Computed values

Calculations on Cs6AlSb3 (P63/m) with GGA-PBE yield a volume of 56 Å³/atom. In the lab, Cs6AlSb3 (P21/m) shows a volume of 44.02 Å³/atom (diffraction).

Calculations on rubidium copper tantalum sulfide (Rb2CuTaS4) (Fddd) with HSEsol yield a volume of 28 Å³/atom. In experiments on it, the volume is 28.19 Å³/atom (diffraction).

Calculations on Y2Pt2In (C2/c) (no spin) with r²SCAN yield a volume of 22 Å³/atom.

With r2SCAN+D3, we obtain for HfTeSe (P3m1) a volume of 28 Å³/atom.